## K3TiS4 (Pmm2)
r²SCAN+rVV10 results
frequency of the most intense infrared-active mode: 206 cm-1
IR intensity of the strongest mode: 1592 km/mol per formula unit
total IR intensity per unit volume: 14.99 km/mol per Å³
strength of the most intense infrared absorption line normalised to the summed strength of all lines: 49 %
maximum phonon frequency ω_max at the Gamma point (no NAC): 493 cm-1

## MnO2 (Pbcn)
PBEsol+U results
remark: with a line 88% as strong at 513 cm⁻¹
frequency of the most intense infrared-active mode: 548 cm-1

## LaCuSiS₄ (Ama2, No. 40)
r²SCAN results
frequency of the most intense infrared-active mode: 537 cm-1
IR intensity of the strongest mode: 556 km/mol per formula unit
total IR intensity per unit volume: 18.77 km/mol per Å³
maximum phonon frequency ω_max at the Gamma point (no NAC): 539 cm-1

## V2O5 (Cc)
r²SCAN results
frequency of the most intense infrared-active mode: 728 cm-1
IR intensity of the strongest mode: 2339 km/mol per formula unit
total IR intensity per unit volume: 159.79 km/mol per Å³
maximum phonon frequency ω_max at the Gamma point (no NAC): 1080 cm-1
observed: V2O5 (layered V2O5 (PDF 41-1426), Pmmn): highest zone-centre phonon 996 cm⁻¹ (powder, operando Raman spectroscopy)